Simulation summary

## Pd3Au2Cu3 (Pmmm), Pt substituting for Pd (site 2 of 3), 1 in 12
r²SCAN results
unit cell dimension a: 3.710 angstrom
lattice constant b: 3.951 angstrom
c-axis length: 7.842 angstrom
average nearest-neighbor distance at the 12-coordinate dopant site: 2.710 angstrom
change in average atomic volume: 0.090 %

## hexagonal CoFe (P-6m2, #187)
r²SCAN results
unit cell dimension a: 2.468 angstrom
c-axis length: 4.309 angstrom

## triclinic KSb2Se4 (P-1, #2), S_Se (site 1 of 4), substitution level 1/16
GGA-PBEsol results
unit cell dimension a: 6.252 angstrom
lattice constant b: 7.028 angstrom
c-axis length: 9.391 angstrom
average nearest-neighbor distance at the 2-coordinate dopant site: 2.577 angstrom
change in average atomic volume: -0.688 %

## BaAu4Bi (F-43m), Ga substituting for Au, 1 in 16
r²SCAN results
unit cell dimension a: 8.224 angstrom
average nearest-neighbor distance at the 6-coordinate dopant site: 2.789 angstrom
change in average atomic volume: 0.329 %

## YSc4In3N8 (C2/m)
r²SCAN results
unit cell dimension a: 21.38 angstrom
lattice constant b: 3.263 angstrom
c-axis length: 5.651 angstrom

## hexagonal perovskite Ba5Ta4O15, Mn_Ta (3-fold site), substitution level 1/4
r²SCAN results
unit cell dimension a: 5.754 angstrom
c-axis length: 11.73 angstrom
average nearest-neighbor distance at the 3-coordinate dopant site: 1.709 angstrom
change in average atomic volume: -2.532 %

## orthorhombic SrMgSi (Pnma, #62), La_Sr, substitution level 1/16
r²SCAN results
unit cell dimension a: 7.780 angstrom
lattice constant b: 4.588 angstrom
c-axis length: 8.520 angstrom
average nearest-neighbor distance at the 16-coordinate dopant site: 3.572 angstrom
change in average atomic volume: -0.128 %

## cubic antiperovskite Ca3GeO, As_Ge, substitution level 1/8
r²SCAN results
unit cell dimension a: 4.699 angstrom
average nearest-neighbor distance at the 12-coordinate dopant site: 3.352 angstrom
change in average atomic volume: -0.395 %

## AgF3 (Im-3)
r²SCAN results
unit cell dimension a: 8.122 angstrom

## trigonal Ti10Ga6C (P-31m, #162), Ta_Ti (site 1 of 3), with 5% tantalum
r²SCAN results
unit cell dimension a: 7.584 angstrom
c-axis length: 5.300 angstrom
average nearest-neighbor distance at the 8-coordinate dopant site: 2.694 angstrom
change in average atomic volume: 0.232 %

## tetragonal PdF4 (palladium tetrafluoride) (I4_1md, #109)
HSE06 results
unit cell dimension a: 6.586 angstrom
c-axis length: 6.006 angstrom
mass density: 4.651 g cm⁻³
mean NN distance: 1.870 angstrom
average nearest-neighbor distance around Pd (CN = 6): 1.931 angstrom

## orthorhombic Ba2Au4ZnGa3 (C222, #21), Si_Ga (4-fold site), substitution level 1/9
r²SCAN results
unit cell dimension a: 6.614 angstrom
lattice constant b: 6.626 angstrom
c-axis length: 10.34 angstrom
average nearest-neighbor distance at the 4-coordinate dopant site: 2.573 angstrom
change in average atomic volume: -0.702 %

## cubic ZrS2 (zirconium disulfide) (Fd-3m, #227)
r²SCAN results
unit cell dimension a: 10.46 angstrom
mass density: 3.606 g cm⁻³
mean NN distance: 2.571 angstrom
average nearest-neighbor distance around S (CN = 3): 2.571 angstrom
experiment: ZrS2 (P-3m1): density = 3.82 g/cm³ (pycnometry)

## monoclinic Sr2SnO2S2 (C2/m, #12)
r²SCAN results
unit cell dimension a: 12.14 angstrom
lattice constant b: 3.830 angstrom
c-axis length: 7.024 angstrom

## In4Al2NP5 (Pm)
r²SCAN results
unit cell dimension a: 6.863 angstrom
lattice constant b: 3.966 angstrom
c-axis length: 9.721 angstrom

## Mo5Ag2 (I4/mmm)
r²SCAN results
unit cell dimension a: 3.150 angstrom
c-axis length: 22.89 angstrom

## tetragonal HfTi3C2N2 (P4mm, #99), Mn_Ti (site 1 of 3), substitution level 1/12
r²SCAN results
unit cell dimension a: 3.111 angstrom
c-axis length: 8.696 angstrom
average nearest-neighbor distance at the 6-coordinate dopant site: 2.249 angstrom
change in average atomic volume: 0.553 %

## tetragonal Ta5Te2 (I4/mmm, #139)
r2SCAN+D3(BJ) results
unit cell dimension a: 3.436 angstrom
c-axis length: 24.79 angstrom
mass density: 13.16 g cm⁻³
mean NN distance: 2.870 angstrom
average spacing between neighboring layers: 12.39 angstrom

## Hf2FePdCu2Al2 (Pmm2), Ni substituting for Pd, 1 in 4
r²SCAN results
unit cell dimension a: 4.369 angstrom
lattice constant b: 4.369 angstrom
c-axis length: 6.222 angstrom
average nearest-neighbor distance at the 8-coordinate dopant site: 2.650 angstrom
change in average atomic volume: -1.139 %

## triclinic AgCu19 (P-1, #2), Ni_Cu (site 9 of 10), substitution level 1/38
r²SCAN results
unit cell dimension a: 4.408 angstrom
lattice constant b: 5.696 angstrom
c-axis length: 9.891 angstrom
average nearest-neighbor distance at the 12-coordinate dopant site: 2.518 angstrom
change in average atomic volume: -0.285 %

## monoclinic In3Ga4P5As2 (Cm, #8)
r²SCAN results
unit cell dimension a: 6.983 angstrom
lattice constant b: 4.031 angstrom
c-axis length: 23.29 angstrom

## orthorhombic CoSO4 (cobalt(II) sulfate) (Pnma, #62), P_O (3-fold site), substitution level 1/32
r²SCAN results
remark: not the ground state
unit cell dimension a: 8.751 angstrom
lattice constant b: 6.679 angstrom
c-axis length: 4.733 angstrom
avg. dopant–NN distance: 2.091 angstrom
change in average atomic volume: 1.613 %

## Co2Pt2Cu3 (C2/m)
r²SCAN results
unit cell dimension a: 11.10 angstrom
lattice constant b: 2.672 angstrom
c-axis length: 6.454 angstrom
mass density: 12.99 g cm⁻³
mean NN distance: 2.554 angstrom
lattice angle β of the conventional cell: 111.1 °

## cubic Sc3SiC (Pm-3m, #221), Ni_Si, substitution level 1/7
r²SCAN results
unit cell dimension a: 4.423 angstrom
average nearest-neighbor distance at the 12-coordinate dopant site: 3.071 angstrom
change in average atomic volume: 0.314 %

## URhGa (P-62m)
GGA-PBEsol results
unit cell dimension a: 6.734 angstrom
c-axis length: 4.069 angstrom
experiment: a = 7.006 Å (295 K)

## tetragonal TaTe4 (tantalum tetratelluride) (P4/mcc, #124), vanadium atom occupying a tantalum lattice site, substitution level 1/8
r²SCAN results
unit cell dimension a: 6.595 angstrom
c-axis length: 6.981 angstrom
average nearest-neighbor distance at the 8-coordinate dopant site: 2.845 angstrom
change in average atomic volume: -0.146 %

## monoclinic In2Ga4P5Sb (Cm, #8), Pb_Ga (site 4 of 4), substitution level 1/12
r²SCAN results
unit cell dimension a: 13.45 angstrom
lattice constant b: 4.085 angstrom
c-axis length: 11.54 angstrom
average nearest-neighbor distance at the 4-coordinate dopant site: 2.704 angstrom
change in average atomic volume: 2.652 %

## trigonal TiMoAlN (P-3m1, #164), O_N (next to 6 Mo), substitution level 1/8
r²SCAN results
unit cell dimension a: 2.918 angstrom
c-axis length: 14.01 angstrom
average nearest-neighbor distance at the 6-coordinate dopant site: 2.290 angstrom
change in average atomic volume: 0.629 %

## tetragonal Ni15Sn4Sb (P4/mmm, #123), Bi_Sn (site 1 of 2), with 12.5% bismuth
r²SCAN results
unit cell dimension a: 3.699 angstrom
c-axis length: 18.47 angstrom
average nearest-neighbor distance at the 12-coordinate dopant site: 2.649 angstrom
change in average atomic volume: 0.811 %

## tetragonal Ag2AlGaTe4 (I-4, #82), Ge_Al, substitution level 1/4
r²SCAN results
unit cell dimension a: 6.376 angstrom
c-axis length: 12.18 angstrom
average nearest-neighbor distance at the 4-coordinate dopant site: 2.748 angstrom
change in average atomic volume: 0.908 %

## trigonal HfZrO (P3m1, #156)
r²SCAN results
unit cell dimension a: 3.233 angstrom
c-axis length: 5.174 angstrom

## Rh3Pt12Cu (P4/mmm), Fe substituting for Pt (site 3 of 5), 8.33% Fe
GGA-PBEsol results
unit cell dimension a: 3.861 angstrom
c-axis length: 15.41 angstrom
average nearest-neighbor distance at the 12-coordinate dopant site: 2.696 angstrom
change in average atomic volume: -1.188 %